Formula; Space group; Case; Functional; Remark; Result; expt.
Al3As3BiGa; R3m; (11-20) surface, 8.3 Å slab; PBEsol; -; theoretical energy band gap 0.69 eV; -
corundum-type In2O3; R-3c; Ga-on-In substitution (GaIn), 25% Ga-doped; HSE06@PBE; -; "theoretical largest energy gap near the Fermi level 2.615 eV; theoretical electronic gap between occupied and empty levels 2.615 eV"; undoped In2O3 (corundum type, R-3c): band gap 3.0 eV (approximate)
PbSnSTe; R3m; (11-20) surface, 8.8 Å film; HSE06; -; theoretical energy band gap 1.45 eV; -
cubic BaTiO3; Pm-3m; -; PBE; -; volume per atom 13.0 Å³/atom; volume 12.86 Å³/atom (diffraction)
Ti3N2 (titanium nitride); R-3c; (0001) surface, 4.8 Å slab; PBEsol; -; theoretical energy band gap 0.00 eV; -
ZnCd2Hg3S3Te3; Cm; -; r2SCAN; -; "density ρ 6.473 g/cm³; average nearest-neighbor distance 2.541 Å; a 7.569 Å; unit cell dimension b 13.13 Å; length of lattice vector c 7.510 Å; β (conventional cell) 109.6 deg"; -
MoN; P31c; O substituting for N (site 2 of 2), 1 in 16; LDA; -; energy of substitution -1.19 eV; -
Sb4S3Te3; Cm; sheet, 2 layers; PBE+D3(BJ); doubtful; IP 5.65 eV; -
Bi3SbTe6; P1; neutral Te-site vacancy (VTe) (site 2 of 6), 30-atom supercell, elemental reference states; r2SCAN+D3(BJ); -; ΔE_f 2.04 eV; -
Cd2Se2TeZn; Cm; neutral Se-site vacancy (VSe) (next to 2 Cd and 2 Zn), 36-atom supercell, elemental reference states; PBEsol; -; ΔE_f 2.64 eV; -
Ta2NbTe6; C2/m; -; PBEsol; -; average nearest-neighbor distance around Ta (CN = 6) 2.775 Å; -
zinc-blende SeZn; -; (1 1 0) surface, 10.1 Å slab; AM05; -; IP 5.77 eV; ionisation energy 6.82 eV ((110) face)
GeNi2Si; -; (100) slab, around 9 Å in thickness; r2SCAN; -; DOS near E_F (about ±0.2 eV) 0.321 states/eV per atom; -
Zn2SeTe; P3m1; (11-20) surface, 8.4 Å film; PBEsol+D3(BJ); -; electron affinity 3.66 eV; -
SrCaTi2O6; Fm-3m; -; r2SCAN; -; theoretical energy band gap 2.29 eV; -
FeCo2Ni2 intermetallic; C2/m; -; PBE; -; magnetic moment 1.44 Bohr magnetons per atom; -